DFT results

At the HSE06 level, Mo1 Ti1 V2 in Fm-3m shows a calculated band gap of 0.00 eV.
At the HLE16 level, Cl substituting for F in K5H4F in Immm (1 in 5) shows a calculated widest gap near the Fermi level of 5.203 eV and a calculated gap between filled and empty levels of 5.203 eV.
According to r2SCAN, a (100) slab of Hg1 S2 Zn1 (about 10 Å thick (on the ordered crystal's own axes)) has an ionization potential of 5.99 eV.
According to SevenNet-0 (machine-learned potential), Co1 Fe1 Pt1 in Imm2 (remark: without LO-TO splitting) has a highest zone-center phonon frequency of 198 cm⁻¹.
At the HSE06 level, a lithium zinc orthogermanate(110) slab in Pmn2_1 (8.2 Å film) shows an ionization potential of 7.05 eV.
At the PBEsol level, the (101) surface of Zr4FeAg in P4/mcc (8.4 Å film) shows a surface energy of 1.78 J/m².
At the HSE06 level, a neutral Ag-on-Sb antisite defect in silver metaantimonate in C2/m (30-atom cell) shows a calculated widest gap near the Fermi level of 1.090 eV and a calculated gap between filled and empty levels of 1.090 eV. In the lab, undoped AgSbO3 (phase not stated) shows a band gap of 2.3 eV.
According to GW (G₀W₀@PBEsol), As3 Ga4 P1 in Pm has a calculated widest gap near the Fermi level of 1.570 eV and a calculated gap between filled and empty levels of 1.570 eV. In the lab, As3 Ga4 P1 (alloy, F-43m) shows a band gap of 1.72 eV (film, photoluminescence).
According to HSE06, AgZnInS3 in P1 has a calculated band gap of 1.56 eV.
At the HISS level, a neutral Cu-on-Y antisite defect in Cu4 P2 Y1 in P4_2/mnm (28-atom cell) shows a density of states within about 0.4 eV of the Fermi level of 0.154 states/eV per atom.
According to r2SCAN+D3(BJ)-ATM, a Ga3 Sr2 Zn6(10-10) slab in P-62m (6.7 Å film) (remark: doubtful: it includes the strain energy of another functional's geometry) has a surface energy of 0.93 J/m².
According to r2SCAN, Li on the Cd site in chalcopyrite cadmium tin diarsenide in I-42d (1 in 8) has a mean distance from the doped site to its 4 nearest neighbours of 2.526 Å.
At the PBEsol level, K on the Sr site (site 3 of 3) in Ca1 Fe4 O12 Sr3 in Amm2 (1 in 6) (remark: doubtful) shows a net spin moment of the cell of 25.63 μB.
According to AM05, Cr on the Rh site in Rh1 Sn2 in I4/mcm (1 in 8) has a density of states within about 0.4 eV of the Fermi level of 0.431 states/eV per atom, a spin polarisation near the Fermi level of -4.67 % and a largest spin moment on one atom of 2.548 μB.
At the PBEsol level, Au2AgZn in R-3m shows a formation energy of -0.10 eV per atom.
According to MS-PBEl, a Cu1 Ga1 Pt2 Sr1(100) slab in I-4m2 (4.2 Å film) has a density of states within about 0.2 eV of the Fermi level of 0.423 states/eV per atom.
According to LDA, Al2 Ga1 Pb1 Pt12 in I4/mmm (remark: doubtful: it includes the strain energy of another functional's geometry) has an energy of mixing from Pt6PbAl and Pt6GaAl in the P4/mmm structure of 11.85 meV/atom.
At the TASK level, a nanosheet of Cl2 Pt1 S2 in C2/m (2 layers) shows an electron affinity of 6.26 eV.
According to optPBE-vdW, Cu4 La1 O8 Y1 in I-4 has a density of states within about 0.4 eV of the Fermi level of 0.390 states/eV per atom, a spin polarisation near the Fermi level of 18.48 % and a largest spin moment on one atom of 0.236 μB.
According to HSE06, a Ge2 Pb1 Sr2(100) slab in Cmmm (6.0 Å film) has a calculated band gap of 0.00 eV.
At the PBEsol level, a neutral I-site vacancy (site 3 of 4) in caesium tetraiodomercurate in P2_1 (28-atom cell, from the pure elements) shows a formation energy of 1.99 eV.
At the HSE06 level, a neutral As-site vacancy (site 2 of 6) in As6 In8 P1 Sb1 in Cm (32-atom cell, from the pure elements) (remark: doubtful: it includes the strain energy of another functional's geometry) shows a formation energy of 2.73 eV.
At the PET-OMat-S (machine-learned potential) level, Fe2 Hf5 Ni2 Zr7 in C2 shows a transverse speed of sound in a polycrystal of 2.104 km/s and an elastic Debye temperature of 261.9 K.
According to r2SCAN, Co on the Ni site in nickel tantalate in P4_2/mnm (1 in 4) has a substitution energy of -0.02 eV.
According to r2SCAN, Ge2 Sc2 Te5 in Cm has a hole mass (harmonic mean over directions) of 0.201 m_e.
According to r2SCAN, a neutral Mn-on-Ge antisite in Mn6BGe2 in P31m (27-atom cell) has a density of states within about 0.4 eV of the Fermi level of 0.558 states/eV per atom, a spin polarisation near the Fermi level of -30.14 %, a net spin moment of the cell of 60.9 μB and a largest spin moment on one atom of 3.775 μB.
According to r2SCAN+rVV10, In substituting for Sn in Au5Sn in R32 (1 in 4) has a density of states within about 0.4 eV of the Fermi level of 0.269 states/eV per atom.
At the HSE06 level, the (111) surface of Ni6Zn2C in Fm-3m (8.3 Å film) (remark: doubtful) shows a density of states within about 0.2 eV of the Fermi level of 0.342 states/eV per atom.
According to r2SCAN+D3(BJ)-ATM+SOC, Sb on the Se site (site 4 of 6) in Hf3 S2 Se6 Ti1 in P3m1 (1 in 18) (remark: doubtful: it includes the strain energy of another functional's geometry) has a substitution energy of 2.86 eV.
At the HSE06 level, Co4 Ru1 Si5 in P4/mmm shows a calculated band gap of 0.00 eV.
According to rVV10, a neutral S-site vacancy (next to 2 Ti and 1 W) in Mo1 S8 Ti2 W1 in Pmm2 (24-atom cell) has a density of states within about 0.4 eV of the Fermi level of 0.490 states/eV per atom.
According to HSE12s, Cd on the In site in Au3 In3 Sb1 in R-3 (1 in 12) (remark: doubtful) has a density of states within about 0.4 eV of the Fermi level of 0.301 states/eV per atom.